Calculated properties

RbMgSb in P4/nmm
functional: PBEsol+D3(BJ)
lowest ω_opt(Γ) (< 0 if imaginary): 62.59 cm^-1

FeCoPdNi in P2/m
functional: EAM (force field)
atomic volume: 12.2 Å³ per atom

Cd4Sn2STe5 in P3m1
functional: DFT-PBEsol
single-crystal elastic constant C33: 78.46 GPa
single-crystal elastic constant C44: 26.19 GPa
Poisson's ratio (Voigt–Reuss–Hill average): 0.325
polycrystalline longitudinal sound velocity: 3.506 km s⁻¹
v_t (polycrystal): 1.786 km s⁻¹
Θ_D (elastic): 198.9 K

KAlTe2 in P4_2/m
functional: PBEsol+D3
calculated band gap E_g: 1.87 eV

Cd3HgS2Te2 in Pm
functional: Stillinger-Weber (force field)
B_0: 48 GPa

Ca2HfBiO6 in R3, +1% uniaxial strain along [1-100]
functional: DFT-PBEsol
mean density of states in a window of roughly ±0.2 eV centred on E_F: 0.377 states/eV per atom
total energy per atom referenced to zero strain: 0.674 meV atom⁻¹
axial stress under uniaxial loading (tensile positive): 1.669 GPa

Ag5Li3 in P4/mmm, +1% biaxial strain in the (110) plane
functional: DFT (r2SCAN)
atomic volume: 17.7 Å³ per atom

GeIn2Te4 in I-4m2
functional: LAK
remark: doubtful: it includes the strain energy of another functional's geometry
formation energy: -0.09 eV per atom

RuS2 in P42/mnm
functional: DFT (LDA)
mean density of states in a window of roughly ±0.2 eV centred on E_F: 0.367 states/eV per atom

La6UO12 in R-3, +1.5% biaxial strain in the (0001) plane
functional: DFT (r2SCAN)
strain perpendicular to the (0001) plane: -1.130 %

Co2ClI5 in Amm2
functional: r²SCAN+rVV10
formation energy: -0.50 eV per atom

Sb2SeS2, 2D slab, +3% biaxial strain in its plane
functional: DFT (r2SCAN)
average nearest-neighbor distance: 2.523 Å
z_max − z_min of the atomic positions: 4.971 Å
distance from antimony to the closest atom in its first coordination shell: 2.415 Å
longest center-to-vertex distance in the Sb coordination polyhedron: 3.324 Å

Hg2ZnTe3 in Immm
functional: SevenNet-0 (machine-learned potential)
remark: without LO-TO splitting
highest phonon wavenumber at q = 0 (without LO–TO splitting): 101 cm^-1

Tl2MnSiS4 in I-42m
functional: SevenNet-l3i5 (machine-learned potential)
atomic volume: 24.9 Å³ per atom

CsIrF6 in R-3m
functional: DFT-PBEsol
remark: doubtful: the average over energy may be far from the value at the Fermi level itself, and can even change the other way
mean density of states in a window of roughly ±0.2 eV centred on E_F: 0.969 states/eV per atom

PtAgBr6 in C2/m
functional: r²SCAN+D3(BJ)
mean density of states in a window of roughly ±0.2 eV centred on E_F: 0.399 states/eV per atom

Li4WO5 in I4
functional: DFT (r2SCAN)
formation energy: -2.36 eV per atom

VTi2Si3C6 in P3m1, at 4 GPa
functional: DFT (r2SCAN)
atomic volume: 11.2 Å³ per atom

SrNi2In2 in C2/m
functional: DFT-PBEsol
atomic volume: 20.7 Å³ per atom

Hf2MnFe3 in R-3m
functional: DFT (r2SCAN)
formation energy: -0.24 eV per atom

Ta2Co in I4/mcm, +3% uniaxial strain along [110]
functional: PBEsol+DMFT
maximum dynamically screened moment of a d shell in the paramagnetic state: 0.085 Bohr magnetons
largest instantaneous d-shell magnetic moment: 1.439 Bohr magnetons
QP mass enhancement: 1.083

HfSc3Ru6Ni2 in R3m
functional: BLYP
mean density of states in a window of roughly ±0.4 eV centred on E_F: 0.929 states/eV per atom

CuCN in P6mm, +2.4% biaxial strain in the (11-20) plane, other dimensions held
functional: SCAN+rVV10
directional harmonic mean hole mass ⟨1/m_h*⟩⁻¹: 2.185 m0
total energy per atom referenced to zero strain: 17.40 meV atom⁻¹
avg. in-plane stress (+ = tension): 7.795 GPa

RuPdNi2B2 in Fmm2, -2.4% biaxial strain in the (010) plane, other dimensions held
functional: DFT (r2SCAN)
remark: doubtful: the average over energy may be far from the value at the Fermi level itself, and can even change the other way
mean density of states in a window of roughly ±0.2 eV centred on E_F: 0.417 states/eV per atom

CsSrSb in P6_3/mmc
functional: DFT-PBEsol
remark: without LO-TO splitting
highest phonon wavenumber at q = 0 (without LO–TO splitting): 108 cm^-1

Ti2MoPt in P4/mmm
functional: optB88-vdW
remark: doubtful
average Fermi velocity: 3.108 10⁵ m/s

RhPt2Cu4Ni in I4/mmm, -0.5% biaxial strain in the (001) plane
functional: MN15-L
calculated band gap E_g: 0.00 eV

TaRu in P4/mmm, at 12 GPa
functional: WC
atomic volume: 15.0 Å³ per atom
measured: TaRu (P4/mmm) at ambient pressure: volume = 15.96 Å³/atom (diffraction)

Sr2AlNbO6 in Fm-3m
functional: hybrid DFT (HSE06)
m_e*: 0.87 m0

Ag2NiAu in P4/mmm
functional: HISS+SOC
remark: doubtful: the average over energy may be far from the value at the Fermi level itself, and can even change the other way
mean density of states in a window of roughly ±0.2 eV centred on E_F: 0.302 states/eV per atom

MnPt4CoNi3 in Imm2
functional: DFT-PBEsol
longest center-to-vertex distance in the Ni coordination polyhedron: 2.738 Å

cubic BaNbO3, +0.5% biaxial strain in the (111) plane
functional: SCAN+rVV10
mean density of states in a window of roughly ±0.2 eV centred on E_F: 0.251 states/eV per atom
total energy per atom referenced to zero strain: 0.593 meV atom⁻¹
avg. in-plane stress (+ = tension): 1.592 GPa